DFT results

Compound & Symmetry & Method & Atomic volume [Å³/atom] & measured \\
\hline
CdBe4SSe4 & I-4m2 & DFT-r2SCAN & 19 & - \\
chromium tetraboride & Immm, orthorhombic & MS-PBEl & 7 & volume = 7.45 Å³/atom (diffraction) \\